Computed values

| crystal | space group | system | lab value | theory | remark | result |
|---|---|---|---|---|---|---|
| AgGa2PSe2 | I-4m2 | - | - | r2SCAN+rVV10 | - | me* 0.10 m_e |
| CsCdN3O6 | R3 | - | volume 14.77 Å³/atom (diffraction) | r2SCAN | - | mean atomic volume 14.7 Å³/atom |
| KNbO3 | Pm-3m | 8 GPa | - | r2SCAN | - | me* 0.41 m_e |
| Y3RhAgPdGa3 | P-6 | - | - | WC | - | calculated VBM–CBM gap 0.00 eV |
| GeSiO4 | P1 | - | - | PBEsol | - | mean atomic volume 18.6 Å³/atom |
| Co3NiCu2 | P4mm | under biaxial strain of +1% in the (001) plane | - | LDA | - | magnetic moment 0.87 μB/atom |
| MoSn2S2Se4 | P3m1 | 3 GPa | - | HSE06 | - | electronic DOS in a window of about ±0.2 eV centered on the Fermi energy 0.082 states/eV per atom |
| ZrMoSi | P-62m | - | - | PBEsol+DMFT | - | highest long-lived on-site d-electron moment in the paramagnetic (PM) phase 0.273 μB; maximum instantaneous local moment of a d shell 1.778 μB; effective mass enhancement 1.143 |
| KZnInCl6 | P312 | - | - | optPBE-vdW | - | C13 14.98 GPa; C33 21.27 GPa; C44 9.61 GPa; Poisson's ratio (Voigt–Reuss–Hill average) 0.328; longitudinal sound speed in the polycrystalline material 3.441 km/s; polycrystalline transverse sound velocity 1.740 km/s |
| Sr2ZrAu3Sb4 | P-4m2 | - | - | optPBE-vdW | - | ΔHf -0.56 eV/atom |
| Pt4NiAl2Co3 | Amm2 | - | - | PBEsol | - | ΔHf -0.44 eV/atom |
| C20H12Cl2N4O4 | Cc | - | - | mTASK | doubtful | reciprocal of the direction-averaged inverse hole effective mass 8.202 m_e |
| Ba2N6IBr | Pm | - | - | HSE06 | - | ρ_calc 4.233 g/cm³; average nearest-neighbor distance 1.960 Å; a-axis length 5.811 Å; b-axis length 4.629 Å; lattice parameter c 8.385 Å; conventional unit cell angle β 100.4 ° |
| IrRu5 | Cmmm | -3% biaxial strain in the (001) plane, other dimensions held | - | r2SCAN | - | average nearest-neighbor distance 2.598 Å; minimum distance from Ru to its nearest neighbors 2.587 Å; largest Ru–ligand distance in the first coordination shell 2.655 Å |
| Ta5Ga3 | I4/mcm | - | - | PBEsol | - | mean atomic volume 16.5 Å³/atom |
| In2NSb | R3m | - | - | vdW-DF-cx | - | calculated VBM–CBM gap 0.00 eV |
| Fe2CoB2 | P4/mbm | - | - | PBEsol+DMFT | - | highest long-lived on-site d-electron moment in the paramagnetic (PM) phase 0.892 μB; maximum instantaneous local moment of a d shell 1.900 μB; effective mass enhancement 2.329 |
| hexagonal YSF | - | - | volume 19.75 Å³/atom (diffraction) | SevenNet-0 (machine-learned potential) | - | mean atomic volume 20.2 Å³/atom |
| parawollastonite-type CdSiO3 | - | +1% axial strain in the [010] direction | - | PBEsol+D3 | doubtful | reciprocal of the direction-averaged inverse hole effective mass 3.158 m_e |
| BaCa5Ir2O12 | P1 | - | - | PBEsol | - | magnetic moment 0.30 μB/atom |
| Al4MnPd5 | P4/mmm | - | - | PBEsol+DMFT | not the ground state | calculated VBM–CBM gap 0.00 eV |
| MnSe | P63/mmc | - | - | PET-OMat-S (machine-learned potential) | not the ground state | bulk modulus K 27 GPa |
| CsRbMnCl4Br2 | I-4m2 | - | - | r2SCAN | - | mean atomic volume 30.1 Å³/atom |
| C8H18As2O4 | C2/m | 2 GPa | - | r2SCAN+D3(BJ) | - | mean atomic volume 9.1 Å³/atom |